Computed values

Compound  Space group  System  Functional  Remark  Result  measured
Ga2GeTe  I-42d  -  HSE06 hybrid DFT  -  lattice constant a 5.979 Å; lattice constant c 11.98 Å; density 5.269 g/cm³; mean distance to the nearest neighbour 2.524 Å; shortest distance between two atoms 2.450 Å  -
clinopyroxene CaZnGe2O6  C2/c  Si substituting for Ge, 1 in 8  r2SCAN meta-GGA  -  lattice constant a 10.13 Å; lattice constant b 8.957 Å; lattice constant c 5.414 Å; mean distance from the doped site to its 4 nearest neighbours 1.644 Å; change in volume per atom -0.785 %  -
CaMgAl4  F-43m  -  r2SCAN meta-GGA  -  lattice constant a 7.815 Å  -
antiperovskite Ca3SnO  Pm-3m  Bi-for-Sn substitution (Bi_Sn), 1 in every 8 substituted  r2SCAN meta-GGA  -  lattice constant a 4.819 Å; mean distance from the doped site to its 12 nearest neighbours 3.451 Å; change in volume per atom 0.032 %  -
HfMoN2  P312  Bi substituting for Mo (site 3 of 3), 1 in 9  r2SCAN meta-GGA  -  lattice constant a 5.195 Å; lattice constant c 5.803 Å; mean distance from the doped site to its 6 nearest neighbours 2.462 Å; change in volume per atom 3.640 %  -
Hf3MnN  Cmcm  -  r2SCAN meta-GGA  -  lattice constant a 3.260 Å; lattice constant b 11.20 Å; lattice constant c 8.497 Å  -
TiAu2  I4/mmm  Fe-for-Au substitution (Fe_Au), 1 in every 18 substituted  r2SCAN meta-GGA  doubtful  lattice constant a 3.417 Å; lattice constant c 8.577 Å; mean distance from the doped site to its 10 nearest neighbours 2.750 Å; change in volume per atom -1.076 %  -
Cd4S3Se  Pmn21  -  HSE06 hybrid DFT  -  lattice constant a 8.428 Å; lattice constant b 7.297 Å; lattice constant c 6.851 Å; density 4.925 g/cm³; mean distance to the nearest neighbour 2.561 Å; shortest distance between two atoms 2.545 Å  -
CsTaP2O8  C2/m  -  r2SCAN meta-GGA  -  lattice constant a 8.735 Å; lattice constant b 5.247 Å; lattice constant c 8.881 Å  -
γ-manganese tetraphosphide  -  Fe-for-Mn substitution (Fe_Mn) (site 2 of 2), 1 in every 8 substituted  r2SCAN meta-GGA  -  lattice constant a 5.092 Å; lattice constant b 10.50 Å; lattice constant c 10.91 Å; mean distance from the doped site to its 6 nearest neighbours 2.275 Å; change in volume per atom 0.371 %  -
HPbOI  C2/m  -  r2SCAN+rVV10  -  lattice constant a 12.10 Å; lattice constant b 4.191 Å; lattice constant c 7.838 Å  -
In3GaP2As2  R3m  Ge-for-As substitution (Ge_As) (site 3 of 4), 1 in every 12 substituted  r2SCAN meta-GGA  -  lattice constant a 4.162 Å; lattice constant c 82.23 Å; mean distance from the doped site to its 4 nearest neighbours 2.540 Å; change in volume per atom 0.030 %  -
NaMnCl3  R-3  -  DFT (PBEsol)  -  lattice constant a 6.523 Å; lattice constant c 18.50 Å; density 2.693 g/cm³; mean distance to the nearest neighbour 2.534 Å; mean distance from Na to its 6 nearest neighbours 2.801 Å  a = 6.591, c = 18.627 Å (ilmenite type, single crystal, single-crystal X-ray diffraction), density 2.62 g/cm³ (ilmenite type, 293 K, immersion in toluene)
Be3CdZn3S7  R3m  -  r2SCAN meta-GGA  -  lattice constant a 3.689 Å; lattice constant c 64.40 Å  -
ScAu3O6  P-1  Zn-for-Au substitution (Zn_Au) (site 1 of 3), 1 in every 9 substituted  r2SCAN meta-GGA  -  lattice constant a 4.421 Å; lattice constant b 5.740 Å; lattice constant c 5.738 Å; mean distance from the doped site to its 4 nearest neighbours 1.977 Å; change in volume per atom 0.357 %  -
Mg3Pd4Al2  P-3m1  -  r2SCAN meta-GGA  -  lattice constant a 4.370 Å; lattice constant c 8.376 Å; density 6.623 g/cm³; mean distance to the nearest neighbour 2.661 Å; shortest distance between two atoms 2.648 Å  -
MgZn2S3  I-4m2  As-for-S substitution (As_S) (next to 4 Zn), 3.7% As-doped  r2SCAN meta-GGA  -  lattice constant a 3.893 Å; lattice constant c 16.39 Å; mean distance from the doped site to its 4 nearest neighbours 2.420 Å; change in volume per atom 0.643 %  -
ZrTaV2Ge2  P4mm  -  r2SCAN meta-GGA  -  lattice constant a 3.643 Å; lattice constant c 7.207 Å  -
Y3Pd2Al7  R-3m  Cd-for-Pd substitution (Cd_Pd), 1 in every 8 substituted  r2SCAN meta-GGA  -  lattice constant a 5.503 Å; lattice constant c 26.01 Å; mean distance from the doped site to its 6 nearest neighbours 2.720 Å; change in volume per atom 0.733 %  -
Nb4GeC2Sb  P-6m2  -  r2SCAN meta-GGA  -  lattice constant a 3.321 Å; lattice constant c 12.69 Å  -
NaNiF3  Cmcm  -  r2SCAN meta-GGA  not the ground state  lattice constant a 3.001 Å; lattice constant b 9.912 Å; lattice constant c 7.320 Å  a = 3.029, b = 10.053, c = 7.394 Å (293 K, diffraction, on the paper's own axes)
SrGe2O5  C2/c  -  r2SCAN meta-GGA  -  lattice constant a 6.701 Å; lattice constant b 8.995 Å; lattice constant c 6.922 Å  -
Cr3Si-type Mo3Al  -  Ga-for-Mo substitution (Ga_Mo), 1 in every 24 substituted  r2SCAN meta-GGA  -  lattice constant a 4.949 Å; mean distance from the doped site to its 14 nearest neighbours 2.882 Å; change in volume per atom 0.178 %  -
Nb2Ge  I4/mcm  Zr-for-Nb substitution (Zr_Nb), 1 in every 16 substituted  r2SCAN meta-GGA  -  lattice constant a 6.218 Å; lattice constant c 5.335 Å; mean distance from the doped site to its 15 nearest neighbours 3.109 Å; change in volume per atom 0.933 %  -